TlAs [P21/m] by r²SCAN -> mean atomic volume 28.9 A^3/atom
Tc3As7 [R3] by r²SCAN -> mean atomic volume 18.5 A^3/atom
SnPbAg2Te3 [Pnma] by r²SCAN+rVV10 -> mean atomic volume 30.6 A^3/atom
ZnC2H5Cl [Pmn21] by r²SCAN+rVV10 -> mean atomic volume 10.8 A^3/atom
YTlS2 [R-3m] by r²SCAN -> mean atomic volume 26.2 A^3/atom
CaMgAg2 [Fm-3m] by PBEsol -> mean atomic volume 21.0 A^3/atom
K3H [Cmcm] by r²SCAN+rVV10 -> mean atomic volume 50.2 A^3/atom
Rh3Pt4Cu2 [P-3m1] by PBEsol -> mean atomic volume 13.8 A^3/atom
InBi2S4I [C2/m] by r²SCAN+rVV10 -> mean atomic volume 26.5 A^3/atom
ScAlSe2Br2 [P-3m1] by r²SCAN+D4 -> mean atomic volume 27.4 A^3/atom
Pb4Sr3Te7 [R3] by r²SCAN+rVV10 -> mean atomic volume 35.6 A^3/atom
δ-ULu6O12 by r²SCAN -> mean atomic volume 13.3 A^3/atom
SnPbI4 [C2/m] by HSE06+D3 -> mean atomic volume 39.9 A^3/atom
Ag2BaO2 [I41/amd] by HSE06+D3 -> mean atomic volume 17.7 A^3/atom
SrCu2O4 [Fmmm] by r²SCAN -> mean atomic volume 13.9 A^3/atom
MoUO6 [R3] by r²SCAN+rVV10 -> mean atomic volume 13.9 A^3/atom; vs observed: MoUO6 (P21/c): volume = 16.21 Å³/atom (diffraction)
AlKAs2O7 [P-1] by r²SCAN+rVV10 -> mean atomic volume 13.2 A^3/atom; vs observed: volume = 13.33 Å³/atom (293 K, diffraction)
GeF2 [Ama2], nonmagnetic calculation by r²SCAN -> mean atomic volume 16.8 A^3/atom; vs observed: GeF2 (P212121): volume = 16.73 Å³/atom (diffraction)
AgNbO3 [R-3] by r²SCAN -> mean atomic volume 13.5 A^3/atom; vs observed: AgNbO3 (Pbcm): volume = 12.15 Å³/atom (292 K, diffraction)
RbBaCO3F [P-6m2] by r²SCAN -> mean atomic volume 19.1 A^3/atom
Pt2Mg4SrLi3 [R-3m] by r²SCAN -> mean atomic volume 19.6 A^3/atom
Au2AgRbSe2 [C2/m] by r²SCAN+rVV10 -> mean atomic volume 28.1 A^3/atom
cubic VC by r²SCAN -> mean atomic volume 8.9 A^3/atom; vs observed: volume = 9.14 Å³/atom (diffraction)
CdHg2Cl2F4 [P-3m1] by r²SCAN+rVV10 -> mean atomic volume 17.3 A^3/atom